{"compound": "tetragonal ZrNiCuSi2", "space_group": "#119", "system": "+1.2% uniaxial strain along [100]", "method": "HISS", "calculated energy band gap [eV]": 0.00}
{"compound": "double perovskite Ba2ScNbO6", "method": "N12", "calculated min. direct gap [eV]": 2.795}
{"compound": "rhombohedral Ta2Ti3Ge", "space_group": "#166", "method": "MACE-MPA-0 (machine-learned potential)", "Voigt–Reuss–Hill shear modulus [GPa]": 43.02, "VRH-averaged elastic modulus E [GPa]": 115.9, "elastic constant C11 [GPa]": 159.4, "elastic constant C12 [GPa]": 96.09, "elastic constant C13 [GPa]": 108.2, "elastic constant C33 [GPa]": 212.1}
{"compound": "monoclinic Sr2SnI6", "space_group": "#12", "method": "r²SCAN+rVV10", "calculated energy band gap [eV]": 2.60}
{"compound": "trigonal HgAlSCl", "space_group": "#156", "method": "HSE06+D3", "calculated energy band gap [eV]": 1.97}
{"compound": "indium phosphide", "system": "-1% biaxial strain in the (110) plane", "method": "DFT (r2SCAN)", "remark": "without LO-TO splitting", "maximum zone-center phonon frequency (no LO-TO splitting) [cm⁻¹]": 303, "experiment": "unstrained InP (zincblende, F-43m): highest zone-centre phonon 308.2 cm⁻¹ (4.2 K, quoted from earlier work)"}
{"compound": "trigonal GaBAsSb", "space_group": "#156", "method": "HISS", "calculated energy band gap [eV]": 0.00}
{"compound": "hexagonal LaNiGa", "space_group": "#187", "method": "optB86b-vdW", "D(E) averaged from about 0.2 eV below to about 0.2 eV above EF [states/eV per atom]": 0.818, "mean Fermi velocity ⟨vF⟩ [10⁵ m/s]": 4.046}
{"compound": "cubic Zr3TiC", "space_group": "#221", "method": "HSEsol+SOC", "bulk modulus B0 [GPa]": 144}
{"compound": "tetragonal Hf5Cd", "space_group": "#123", "method": "SevenNet-l3i5 (machine-learned potential)", "ΔEf [eV/atom]": -0.04}
{"compound": "tetragonal ScPd6Sb", "space_group": "#123", "method": "PET-OMAD-S (machine-learned potential)", "remark": "without LO-TO splitting", "maximum zone-center phonon frequency (no LO-TO splitting) [cm⁻¹]": 212}
{"compound": "monoclinic Sn5SiC6", "space_group": "#8", "method": "DFT-PBEsol", "calculated energy band gap [eV]": 0.00}
{"compound": "monoclinic SrPb3O4", "space_group": "#6", "method": "rVV10", "mean atomic volume [Å³ per atom]": 18.7}
{"compound": "orthorhombic ordered Si0.4Ge0.6", "space_group": "#74", "method": "AM05", "calculated min. direct gap [eV]": 0.415}
{"compound": "delafossite PdCoO2", "space_group": "#166", "system": "+1.6% biaxial strain in the (10-10) plane", "method": "hybrid DFT (HSE06)", "mean atomic volume [Å³ per atom]": 10.4}
{"compound": "trigonal ZrTaGaC", "space_group": "#164", "method": "PBEsol+SOC", "D(E) averaged from about 0.2 eV below to about 0.2 eV above EF [states/eV per atom]": 0.303}
{"compound": "MgPd5Al4", "space_group": "P4/mmm", "method": "vdW-DF3-opt1", "remark": "doubtful: it includes the strain energy of another functional's geometry", "ΔEf [eV/atom]": -0.86}
{"compound": "tetragonal MgCu2SiS4", "space_group": "#121", "system": "+0.75% biaxial strain in the (001) plane", "method": "DFT (r2SCAN)", "lattice strain perpendicular to the (001) planes [%]": -0.975}
{"compound": "TiPtCuZn", "space_group": "I-4m2", "method": "DFT-PBEsol", "frequency of the lowest Γ-point optical mode (negative values denote imaginary frequencies) [cm⁻¹]": 106.2}
{"compound": "plattnerite (lead dioxide)", "method": "SG4", "remark": "without LO-TO splitting", "maximum zone-center phonon frequency (no LO-TO splitting) [cm⁻¹]": 614, "experiment": "highest zone-centre phonon 653 cm⁻¹ (Raman)"}
{"compound": "monoclinic CaMg2Sb2", "space_group": "#12", "method": "PET-OMAD-S (machine-learned potential)", "mean atomic volume [Å³ per atom]": 27.7, "experiment": "CaMg2Sb2 (P-3m1): volume 28.51 Å³/atom (diffraction)"}
{"compound": "zircon-type lutetium orthovanadate", "space_group": "#141", "method": "EV93", "one-third of the trace of the high-frequency dielectric tensor": 4.238, "long-wavelength index of refraction (isotropic average)": 2.059, "linear birefringence (e-ray index minus o-ray index)": 0.191}
{"compound": "Li2TlGaSe4", "space_group": "I-4", "method": "DFT-PBEsol", "mean atomic volume [Å³ per atom]": 24.9}
{"compound": "rhombohedral CdBi2HfO6", "space_group": "#146", "system": "on the lattice of MgBi2HfO6", "method": "TPSSh", "calculated energy band gap [eV]": 3.72}